With GGA-PBE, we obtain for Cr3PtN in Pm-3m a unit cell dimension a of 3.838 angstrom, a calculated density of 10.72 g/cm³, a mean nearest-neighbor separation of 2.078 angstrom, a minimum first-shell distance around N of 1.919 angstrom and a maximum first-shell N–neighbour separation r_max of 1.919 angstrom. As measured, it has a = 3.879 Å (experimental column of Table 9.1).
With GGA-PBEsol, we obtain for NiSi2 in Fm-3m a unit cell dimension a of 5.390 angstrom, a calculated density of 4.871 g/cm³, a mean nearest-neighbor separation of 2.334 angstrom, a minimum first-shell distance around Si of 2.334 angstrom and a maximum first-shell Si–neighbour separation r_max of 2.334 angstrom. When it is measured, a = 5.406 Å (cubic Fm-3m, diffraction) and the density is 4.83 g/cm³.
Calculations on ordered Ga0.8Al0.2P in Cm (-1% biaxial strain in the (001) plane) with GGA-PBE yield a unit cell dimension a of 12.78 angstrom, a unit cell dimension b of 3.855 angstrom, a cell length c of 9.541 angstrom, a calculated density of 3.718 g/cm³, a mean nearest-neighbor separation of 2.369 angstrom and a minimum first-shell distance around Ga of 2.369 angstrom.
Calculations on LaYC2I2 in Cm with PBE+D3(BJ) yield a unit cell dimension a of 7.386 angstrom, a unit cell dimension b of 3.969 angstrom, a cell length c of 10.55 angstrom, a calculated density of 5.441 g/cm³, a mean nearest-neighbor separation of 2.301 angstrom and a β (conventional cell) of 93.55 deg.
Calculations on Hf2ZrTiSi4 in Pm with r2SCAN meta-GGA yield a unit cell dimension a of 5.198 angstrom, a unit cell dimension b of 3.740 angstrom, a cell length c of 6.830 angstrom, a calculated density of 7.609 g/cm³, a mean nearest-neighbor separation of 2.557 angstrom and a β (conventional cell) of 90.54 deg.
Calculations on SnPbSeTe in P21/m (-1.2% biaxial strain in the (100) plane) with GGA-PBEsol yield a unit cell dimension a of 8.818 angstrom, a unit cell dimension b of 4.320 angstrom, a cell length c of 12.27 angstrom, a calculated density of 7.565 g/cm³, a mean nearest-neighbor separation of 3.017 angstrom and a minimum first-shell distance around Te of 3.112 angstrom.
With r2SCAN meta-GGA, we obtain for KLaHfTiO6 in F-43m (at 6 GPa) a unit cell dimension a of 7.919 angstrom, a calculated density of 6.693 g/cm³, a mean nearest-neighbor separation of 2.115 angstrom, a minimum first-shell distance around K of 2.800 angstrom, a maximum first-shell K–neighbour separation r_max of 2.800 angstrom and a (V − V0)/V0 of -2.908 %.
Calculations on LiMg2Mn3O8 in R3m (-1.2% biaxial strain in the (0001) plane) with GGA-PBEsol yield a unit cell dimension a of 5.659 angstrom, a cell length c of 14.63 angstrom, a calculated density of 4.277 g/cm³, a mean nearest-neighbor separation of 1.912 angstrom, a minimum first-shell distance around Mn of 1.885 angstrom and a maximum first-shell Mn–neighbour separation r_max of 1.952 angstrom.
With GGA-PBEsol, we obtain for CsKSe in F-43m a unit cell dimension a of 8.020 angstrom, a calculated density of 3.232 g/cm³ and a mean nearest-neighbor separation of 3.473 angstrom.
With GGA-PBE, we obtain for Ni2In-type Cu2In a unit cell dimension a of 4.481 angstrom, a cell length c of 5.364 angstrom, a calculated density of 8.613 g/cm³ and a mean nearest-neighbor separation of 2.619 angstrom. In experiments on it, a = 4.27, c = 5.24 Å (NiAs type, composition may deviate from nominal).
Calculations on Pd2Ag7Cu3Sn4 in Pm (-1.2% uniaxial strain along [001]) with GGA-PBEsol yield a unit cell dimension a of 5.797 angstrom, a unit cell dimension b of 4.605 angstrom, a cell length c of 9.975 angstrom, a calculated density of 10.19 g/cm³, a mean nearest-neighbor separation of 2.767 angstrom and a minimum first-shell distance around Pd of 2.741 angstrom.
Calculations on CdHgPCl in Pmm2 (-1.2% biaxial strain in the (010) plane) with GGA-PBE yield a unit cell dimension a of 4.524 angstrom, a unit cell dimension b of 4.467 angstrom, a cell length c of 5.730 angstrom, a calculated density of 5.441 g/cm³, a mean nearest-neighbor separation of 2.533 angstrom and a minimum first-shell distance around Hg of 2.443 angstrom.
With PBE+D3(BJ), we obtain for LiTi3S6 in P-3m1 a unit cell dimension a of 3.364 angstrom, a cell length c of 17.14 angstrom, a calculated density of 3.388 g/cm³ and a mean nearest-neighbor separation of 2.422 angstrom.
Calculations on Cs2SnBrI5 in I4mm with GGA-PBEsol yield a unit cell dimension a of 8.124 angstrom, a cell length c of 11.44 angstrom, a calculated density of 4.835 g/cm³, a mean nearest-neighbor separation of 3.078 angstrom, a minimum first-shell distance around Br of 2.642 angstrom and a maximum first-shell Br–neighbour separation r_max of 2.642 angstrom.
Calculations on TaNbO5 in Pm with GGA-PBE yield a unit cell dimension a of 3.866 angstrom, a unit cell dimension b of 3.882 angstrom, a cell length c of 6.841 angstrom, a calculated density of 5.952 g/cm³, a mean nearest-neighbor separation of 1.935 angstrom and a β (conventional cell) of 105.9 deg.
With GGA-PBEsol, we obtain for ZnGeN2 in R3m (at 3 GPa) a unit cell dimension a of 3.168 angstrom, a cell length c of 15.67 angstrom, a calculated density of 6.072 g/cm³, a mean nearest-neighbor separation of 1.872 angstrom, a minimum first-shell distance around Zn of 1.945 angstrom and a maximum first-shell Zn–neighbour separation r_max of 2.059 angstrom.
With GGA-PBE, we obtain for cubic CsPbBr3 in Pm-3m a unit cell dimension a of 6.006 angstrom, a calculated density of 4.444 g/cm³, a mean nearest-neighbor separation of 3.252 angstrom and a shortest interatomic distance involving Pb of 3.003 angstrom. Measurements on it find a = 5.874 Å (perovskite, high-temperature form). Measurements on CsPbBr3 (orthorhombic, Pnma) find a density of 4.86 g/cm³.
Calculations on Hf3ZrNb2N6 in P3m1 with GGA-PBE yield a unit cell dimension a of 3.196 angstrom, a cell length c of 15.57 angstrom, a calculated density of 10.81 g/cm³, a mean nearest-neighbor separation of 2.238 angstrom, a minimum first-shell distance around Hf of 2.217 angstrom and a maximum first-shell Hf–neighbour separation r_max of 2.284 angstrom.
Calculations on Ru4Ir3 in P3m1 (at 3 GPa) with GGA-PBEsol yield a unit cell dimension a of 2.700 angstrom, a cell length c of 30.04 angstrom, a calculated density of 17.18 g/cm³, a mean nearest-neighbor separation of 2.629 angstrom, a minimum first-shell distance around Ru of 2.592 angstrom and a maximum first-shell Ru–neighbour separation r_max of 2.700 angstrom.
Calculations on WMo2Pt6 in C2/m (-2.4% uniaxial strain along [001]) with GGA-PBEsol yield a unit cell dimension a of 9.174 angstrom, a unit cell dimension b of 2.772 angstrom, a cell length c of 11.14 angstrom, a calculated density of 19.37 g/cm³, a mean nearest-neighbor separation of 2.692 angstrom and a minimum first-shell distance around Pt of 2.683 angstrom.
With GGA-PBEsol, we obtain for beta-MnO2 in P42/mnm a unit cell dimension a of 4.371 angstrom, a cell length c of 2.829 angstrom, a calculated density of 5.343 g/cm³, a mean nearest-neighbor separation of 1.865 angstrom, a minimum first-shell distance around O of 1.865 angstrom and a maximum first-shell O–neighbour separation r_max of 1.875 angstrom. When it is measured, a = 4.4, c = 2.874 Å (pyrolusite) and the density is 5.026 g/cm³ (rutile).
With PBE+U, we obtain for Bi2Mn2Fe2O9 in P2_1/c a unit cell dimension a of 5.984 angstrom, a unit cell dimension b of 8.885 angstrom, a cell length c of 8.158 angstrom and a β (conventional cell) of 90.30 deg.
Calculations on Co4Al3B2 in P4/mmm with GGA-PBE yield a unit cell dimension a of 8.177 angstrom and a cell length c of 2.736 angstrom.
Calculations on Hf2N2S in P6_3/mmc (-4.5% biaxial strain in the (0001) plane) with GGA-PBEsol yield a unit cell dimension a of 3.397 angstrom, a cell length c of 13.09 angstrom, a calculated density of 10.59 g/cm³, a mean nearest-neighbor separation of 2.168 angstrom, a minimum first-shell distance around S of 2.729 angstrom and a maximum first-shell S–neighbour separation r_max of 3.108 angstrom.